Computed values

According to MACE-MPA-0 (machine-learned potential), Sr₄Se₃Te [Pmmm, no. 47] has an atomic volume of 32.9 Å3/atom.
According to PET-MAD-S 1.6 (machine-learned potential), CaLa₂Pt₂ [P4/mbm, no. 127] has an atomic volume of 26.3 Å3/atom.
At the SevenNet-l3i5 (machine-learned potential) level, VNi₂Zn₃ [P4/mmm, no. 123] shows an atomic volume of 12.6 Å3/atom.
At the PBEsol level, TaNiGa [I4mm, no. 107] shows an atomic volume of 13.8 Å3/atom.
According to optPBE-vdW, Y₂PoTe [P4/mmm, no. 123] has an atomic volume of 30.9 Å3/atom.
According to r2SCAN+D3(BJ), Zr₂Ti₃VN₈ [Cm, no. 8] has an atomic volume of 10.1 Å3/atom.
According to r²SCAN, ZrV₃Mo₂Ge₄ [Amm2, no. 38] has an atomic volume of 15.3 Å3/atom.
According to PET-OMAD-S (machine-learned potential), Ba₂Al [C2/m, no. 12] has an atomic volume of 45.0 Å3/atom.
According to MACE-MPA-0 (machine-learned potential), CoNiInSb [P2₁, no. 4] has an atomic volume of 16.2 Å3/atom.
At the HSEsol level, NaBaSrO₆I [F4̄3m, no. 216] shows an atomic volume of 13.5 Å3/atom.
In experiments on Mo3Si (Pm-3n), the volume is 14.61 Å³/atom (diffraction). According to PET-OMat-S (machine-learned potential), Cr3Si-type Mo₃Si has an atomic volume of 14.7 Å3/atom.
At the MACE-MPA-0 (machine-learned potential) level, ZrMoGe [Pnma, no. 62] shows an atomic volume of 17.6 Å3/atom.
According to PBEsol, MnFeAl₂ [I4̄m2, no. 119] has an atomic volume of 12.7 Å3/atom.
According to MACE-MPA-0 (machine-learned potential), Ti2PdN [R-3m] has an atomic volume of 12.9 Å3/atom.
According to EAM (force field), Ti₂Mo₆Al [C2/m, no. 12] has an atomic volume of 16.3 Å3/atom.
At the PET-MAD-S 1.6 (machine-learned potential) level, ScPt₂Zn₂Ga₂ [R3̄m, no. 166] shows an atomic volume of 16.3 Å3/atom.
According to PET-MAD-S 1.6 (machine-learned potential), BaCaTe₂ [R3̄m, no. 166] has an atomic volume of 37.8 Å3/atom.
At the MACE-MPA-0 (machine-learned potential) level, Pb₆STe₂Se₃ [C2/m, no. 12] shows an atomic volume of 31.4 Å3/atom.
According to SevenNet-l3i5 (machine-learned potential), GaAl2PAs2 [Immm] has an atomic volume of 18.0 Å3/atom.
According to r²SCAN, SrCaSi4 [P-3m1] has an atomic volume of 22.5 Å3/atom.
As measured, YAuGe (P63mc) has a volume of 20.52 Å³/atom (diffraction). According to PET-OMAD-S (machine-learned potential), YAuGe [Cmcm, no. 63] has an atomic volume of 20.7 Å3/atom.
At the r²SCAN level, Al₄SbP₃ [P4̄3m, no. 215] shows an atomic volume of 22.5 Å3/atom.
According to r²SCAN, Ba₂NbO₄ [I4/mmm, no. 139] has an atomic volume of 16.1 Å3/atom.
According to r²SCAN, Hf₄Zr₂CN₅ [C2/m, no. 12] has an atomic volume of 11.9 Å3/atom.
According to BEEF-vdW, LaY₂Ag₃ [P4/mmm, no. 123] has an atomic volume of 25.8 Å3/atom.
At the PBEsol level, Cu₄Hg₂Si₂Te₅S₃ [P1, no. 1] shows an atomic volume of 24.1 Å3/atom.
At the PET-OMAD-S (machine-learned potential) level, Mg12S10TeSe [C2] shows an atomic volume of 23.6 Å3/atom.
According to PET-MAD-S 1.6 (machine-learned potential), Y₄As₃Sb [Cmmm, no. 65] has an atomic volume of 25.9 Å3/atom.
According to PET-OMat-S (machine-learned potential), Mg₃La₂YAg₃ [Amm2, no. 38] has an atomic volume of 25.5 Å3/atom.
According to MACE-MPA-0 (machine-learned potential), Ba2SrMg [P4mm] has an atomic volume of 49.7 Å3/atom.
At the EAM (force field) level, Pd₃Au₃Ag [P6₃/m, no. 176] shows an atomic volume of 16.0 Å3/atom.
According to r²SCAN, Co₃Ni₂Ag [P6̄m2, no. 187] has an atomic volume of 11.8 Å3/atom.